Within MACE-MPA-0 (machine-learned potential), Mn2Te3Zn (space group P-3m1, #164) is found to have a bulk modulus of 47 GPa.
Ge-I was studied in rev-vdW-DF2, where its bulk modulus equals 57 GPa. When it is measured, the bulk modulus is 77 GPa (diamond cubic).
Within MACE-MPA-0 (machine-learned potential), AlGa2InS6 (space group Cm, #8) is found to have a bulk modulus of 59 GPa.
Within r2SCAN+rVV10, HLuS (space group P4/nmm, #129) is found to have a bulk modulus of 101 GPa.
Within GGA-PBEsol, hexagonal CdTe is found to have a bulk modulus of 42 GPa. As measured, CdTe (cubic, F-43m) has a bulk modulus of 42.4 GPa (298 K).
Within r²SCAN, beta-tin Si (space group I41/amd) is found to have a bulk modulus of 110 GPa. Experiment gives Si (Fd-3m) a bulk modulus of 99 GPa (experimental reference value).
CaSrRu2O6 (space group Amm2) was studied in MACE-MPA-0 (machine-learned potential), where its bulk modulus equals 151 GPa.
MnS2 (space group Fd-3m, #227) was studied in GGA-PBE, where its bulk modulus equals 43 GPa. Measurements on MnS2 (hauerite, Pa-3) find a bulk modulus of 76 GPa (powder, isothermal, static compression).
Within CHGNet 0.3.0 (machine-learned potential), AlLa2O6Ru (space group P4/mmm, #123) is found to have a bulk modulus of 190 GPa.
MgO6Sn2Zn (space group R3, #146) was studied in rigid-ion Morse (force field), where its bulk modulus equals 149 GPa.
CdS5SeZn5 (space group P3m1, #156) was studied in GGA-PBE, where its bulk modulus equals 63 GPa.
Within LAK, GeO8Zr3 (space group P-43m, #215) is found to have a bulk modulus of 228 GPa.
rocksalt InP (space group Fm-3m, #225) was studied in PET-MAD-S 1.6 (machine-learned potential), where its bulk modulus equals 78 GPa. Measurements on InP (Fm-3m) find a bulk modulus of 130 GPa (6-coordinate, high-pressure phase).
Within GGA-PBE, B1 PbSe is found to have a bulk modulus of 47 GPa. Experimentally, it has a bulk modulus of 54.1 GPa (298 K).
C4MoNbTa2 (space group C2/m, #12) was studied in MACE-MPA-0 (machine-learned potential), where its bulk modulus equals 355 GPa.
B20 CoSi (space group P213) was studied in MACE-MPA-0 (machine-learned potential), where its bulk modulus equals 254 GPa. When it is measured, the bulk modulus is 207 GPa.